Calculated properties

- AuIn2Sn2 [I4/mmm]: PET-OMAD-S (machine-learned potential) shear modulus (Hill average) 9.91 GPa, Young's modulus (Hill average) 28.02 GPa, elastic constant C11 70.71 GPa, elastic constant C12 48.54 GPa, elastic constant C13 48.81 GPa, elastic constant C33 59.13 GPa
- AgCuAl2Se4 [I-4]: MACE-MPA-0+D3(BJ) (machine-learned potential) shear modulus (Hill average) 18.34 GPa, Young's modulus (Hill average) 50.27 GPa, elastic constant C11 80.99 GPa, elastic constant C12 57.02 GPa, elastic constant C13 57.27 GPa, elastic constant C33 76.82 GPa
- ordered Mg0.5Zn0.5GeO3 [R3]: SevenNet-l3i5 (machine-learned potential) shear modulus (Hill average) 70.57 GPa, Young's modulus (Hill average) 184.7 GPa, elastic constant C11 316.5 GPa, elastic constant C12 133.6 GPa, elastic constant C13 78.63 GPa, elastic constant C33 254.7 GPa
- Zr5CN4 [I4/m]: PET-OMat-S (machine-learned potential) shear modulus (Hill average) 141.6 GPa, Young's modulus (Hill average) 353.4 GPa, elastic constant C11 451.1 GPa, elastic constant C12 134.8 GPa, elastic constant C13 111.9 GPa, elastic constant C33 483.4 GPa
- NbW3Si8 [C2/m]: MACE-MPA-0 (machine-learned potential) shear modulus (Hill average) 179.3 GPa, Young's modulus (Hill average) 441.7 GPa
- ordered Mg0.625Zn0.375S0.125Se0.875 [R3m]: PET-OMat-S (machine-learned potential) shear modulus (Hill average) 19.31 GPa, Young's modulus (Hill average) 51.22 GPa, elastic constant C11 80.35 GPa, elastic constant C12 35.72 GPa, elastic constant C13 30.41 GPa, elastic constant C33 88.96 GPa
- cryolite-type Na3YF6: PET-MAD-S 1.6 (machine-learned potential) shear modulus (Hill average) 20.24 GPa, Young's modulus (Hill average) 51.91 GPa, Poisson's ratio (Hill average) 0.282, longitudinal speed of sound in a polycrystal 4.555 km/s, transverse speed of sound in a polycrystal 2.509 km/s, elastic Debye temperature 345.1 K
- MgHg5S6 [Cm]: PET-OMat-S (machine-learned potential) shear modulus (Hill average) 16.68 GPa, Young's modulus (Hill average) 45.09 GPa
- ordered BaHf0.5Zr0.5O3 [P4/mmm]: PBEsol shear modulus (Hill average) 103.4 GPa, Young's modulus (Hill average) 257.6 GPa, elastic constant C11 339.1 GPa, elastic constant C12 83.60 GPa, elastic constant C13 83.59 GPa
- ordered Cs0.5Na0.5Au [P4/mmm]: PET-OMat-S (machine-learned potential) shear modulus (Hill average) 9.12 GPa, Young's modulus (Hill average) 22.94 GPa, elastic constant C11 24.62 GPa, elastic constant C12 10.62 GPa, elastic constant C13 7.19 GPa, elastic constant C33 46.07 GPa
- Y2O3 [P2_1/m]: MACE-MPA-0 (machine-learned potential) shear modulus (Hill average) 35.65 GPa, Young's modulus (Hill average) 98.52 GPa, energy relative to the Ia-3 structure 90.09 meV/atom, Poisson's ratio (Hill average) 0.382, longitudinal speed of sound in a polycrystal 5.914 km/s, transverse speed of sound in a polycrystal 2.588 km/s [lab value: Y2O3 (Ia-3): shear modulus = 66.3 GPa (single crystal, 295 K, Brillouin spectroscopy), Poisson's ratio = 0.3 (polycrystal, 99.99% dense, ultrasonic pulse-echo), longitudinal speed of sound = 6.88 km/s (at room temperature, by a pulse-echo method, on a polycrystal), transverse speed of sound = 3.712 km/s (polycrystal, 99.7% dense, ultrasonic); Y2O3 (cubic, Ia-3): Young's modulus = 173 GPa]
- Al3SbAs2 [P3m1]: PET-OMAD-S+D3(BJ) (machine-learned potential) shear modulus (Hill average) 32.18 GPa, Young's modulus (Hill average) 82.71 GPa, elastic constant C11 111.0 GPa, elastic constant C12 41.46 GPa, elastic constant C13 36.76 GPa, elastic constant C33 125.5 GPa
- Hg6S3Se2Te [Cm]: Stillinger-Weber (force field) shear modulus (Hill average) 19.72 GPa, Young's modulus (Hill average) 53.03 GPa
- GaTaC2 [P6_3mc]: PET-OMat-S (machine-learned potential) shear modulus (Hill average) 55.82 GPa, Young's modulus (Hill average) 149.2 GPa, elastic constant C11 260.7 GPa, elastic constant C12 136.4 GPa, elastic constant C13 88.03 GPa, elastic constant C33 231.8 GPa
- CdCoSe2 [Cm]: MACE-MPA-0 (machine-learned potential) shear modulus (Hill average) 9.59 GPa, Young's modulus (Hill average) 26.34 GPa, highest zone-centre vibration of the computed cell 202.1 cm⁻¹, Poisson's ratio (Hill average) 0.373, longitudinal speed of sound in a polycrystal 2.908 km/s, transverse speed of sound in a polycrystal 1.308 km/s
- Sr3V2O8 [R-3m]: PBEsol shear modulus (Hill average) 36.34 GPa, Young's modulus (Hill average) 96.07 GPa, elastic constant C11 122.8 GPa, elastic constant C12 53.22 GPa, elastic constant C13 69.34 GPa
- RbNaTiF6 [F-43m]: PET-MAD-S 1.6 (machine-learned potential) shear modulus (Hill average) 17.12 GPa, Young's modulus (Hill average) 44.19 GPa, elastic constant C11 66.13 GPa, elastic constant C12 19.61 GPa, elastic constant C44 13.92 GPa
- ordered Sn0.125Si0.875 [I-42m]: GFN1-xTB (tight binding) shear modulus (Hill average) 41.75 GPa, Young's modulus (Hill average) 107.8 GPa, elastic constant C11 126.7 GPa, elastic constant C12 65.88 GPa, elastic constant C13 65.95 GPa, elastic constant C33 124.8 GPa
- CoPO4 [P3_121]: PET-OMat-S (machine-learned potential) shear modulus (Hill average) 16.14 GPa, Young's modulus (Hill average) 39.97 GPa, elastic constant C11 39.24 GPa, elastic constant C12 13.62 GPa, elastic constant C13 17.94 GPa, elastic constant C33 56.37 GPa
- B1 AlSb: PET-OMAD-S (machine-learned potential) shear modulus (Hill average) 19.33 GPa, Young's modulus (Hill average) 52.25 GPa, energy relative to the I-4m2 structure -16.97 meV/atom [lab value: AlSb (zincblende, F-43m): shear modulus = 31.1 GPa (isotropic polycrystal average), Young's modulus = 79.4 GPa (isotropic polycrystal average)]
- ordered InSe0.5S0.5 [R3m]: PET-OMAD-S+D3(BJ) (machine-learned potential) shear modulus (Hill average) 18.58 GPa, Young's modulus (Hill average) 47.42 GPa, elastic constant C11 74.39 GPa, elastic constant C12 29.85 GPa, elastic constant C13 21.94 GPa, elastic constant C33 39.99 GPa
- ordered CdS0.8Se0.2 [C2/m]: SevenNet-l3i5 (machine-learned potential) shear modulus (Hill average) 28.38 GPa, Young's modulus (Hill average) 74.72 GPa, Poisson's ratio (Hill average) 0.317, longitudinal speed of sound in a polycrystal 4.216 km/s, transverse speed of sound in a polycrystal 2.184 km/s, elastic Debye temperature 261.9 K
- K5AgTe3 [P-62m]: PET-MAD-S 1.6 (machine-learned potential) shear modulus (Hill average) 2.87 GPa, Young's modulus (Hill average) 7.90 GPa, elastic constant C11 24.65 GPa, elastic constant C12 17.26 GPa, elastic constant C13 0.14 GPa, elastic constant C33 18.28 GPa
- LiSrP [P-62m]: PET-OMat-S (machine-learned potential) shear modulus (Hill average) 27.72 GPa, Young's modulus (Hill average) 68.49 GPa, elastic constant C11 67.12 GPa, elastic constant C12 28.27 GPa, elastic constant C13 26.27 GPa, elastic constant C33 96.71 GPa
- RbF [Fm-3m], with the lattice vectors of CsF: PBE shear modulus (Hill average) 6.80 GPa, Young's modulus (Hill average) 16.11 GPa, elastic constant C11 12.94 GPa, elastic constant C12 6.30 GPa, elastic constant C44 10.95 GPa [lab value: unstrained RbF (NaCl structure, Fm-3m): Young's modulus = 33.35 GPa (polycrystal, 298 K, Voigt-Reuss-Hill average of single-crystal constants, from single-crystal elastic constants); unstrained RbF (rock salt, Fm-3m): shear modulus = 12.74 GPa (single crystal, 300 K, Hill average from single-crystal constants, ultrasonic pulse)]
- YCd4SbO4 [P4/mmm], on the lattice of YCd4AsO4: r²SCAN shear modulus (Hill average) 36.84 GPa, Young's modulus (Hill average) 99.92 GPa, elastic constant C11 182.8 GPa, elastic constant C12 105.8 GPa, elastic constant C13 77.94 GPa
- calcite-type InBO3 [R-3c]: PBEsol shear modulus (Hill average) 71.92 GPa, Young's modulus (Hill average) 188.5 GPa, elastic constant C11 320.2 GPa, elastic constant C12 139.6 GPa, elastic constant C13 114.4 GPa
- ordered RuGe0.25Si0.75 [R3]: PBEsol shear modulus (Hill average) 104.8 GPa, Young's modulus (Hill average) 271.7 GPa, elastic constant C11 380.6 GPa, elastic constant C12 154.3 GPa, elastic constant C13 131.4 GPa
- rock-salt YP [Fm-3m]: MACE-MPA-0 (machine-learned potential) shear modulus (Hill average) 62.25 GPa, Young's modulus (Hill average) 152.8 GPa, elastic constant C11 215.4 GPa, elastic constant C12 32.50 GPa, elastic constant C44 47.90 GPa, Poisson's ratio (Hill average) 0.228
- Cs4HfPbCl12 [R-3m]: PET-OMat-S (machine-learned potential) shear modulus (Hill average) 4.38 GPa, Young's modulus (Hill average) 10.98 GPa, elastic constant C11 13.93 GPa, elastic constant C12 4.45 GPa, elastic constant C13 3.96 GPa, elastic constant C33 14.20 GPa
- MoGeSi [P4/mmm]: SevenNet-l3i5 (machine-learned potential) shear modulus (Hill average) 75.71 GPa, Young's modulus (Hill average) 201.9 GPa, elastic constant C11 262.6 GPa, elastic constant C12 208.4 GPa, elastic constant C13 108.4 GPa, elastic constant C33 452.6 GPa
- rock-salt GaN [Fm-3m]: GFN1-xTB (tight binding) shear modulus (Hill average) 67.15 GPa, Young's modulus (Hill average) 169.6 GPa, energy relative to the wurtzite structure 383.6 meV/atom, Poisson's ratio (Hill average) 0.263, longitudinal speed of sound in a polycrystal 5.746 km/s, transverse speed of sound in a polycrystal 3.261 km/s [lab value: GaN (P63mc): Young's modulus = 290 GPa, Poisson's ratio = 0.183 (298 K), longitudinal speed of sound = 7.799 km/s (single crystal, average of measured single-crystal elastic constants), transverse speed of sound = 4.44 km/s (from the single-crystal elastic constants); GaN (hexagonal, P63mc): shear modulus = 121 GPa (Voigt average of measured single-crystal stiffnesses)]